DFT results

With PET-OMAD-S (machine-learned potential), we obtain for ordered AlAs₀.₂₅P₀.₇₅ (space group P-43m) a H_V (empirical estimate) of 6.103 GPa, a longitudinal wave velocity of the polycrystalline aggregate of 6.976 km/s, a transverse sound velocity v_t of the polycrystalline aggregate of 3.854 km/s and a Debye characteristic temperature from elastic data of 463.1 K. Calculations on rock salt CdO with optB88-vdW yield a cell volume per atom of 13.5 Å3/atom. In the lab, it shows a volume of 12.95 Å³/atom (diffraction).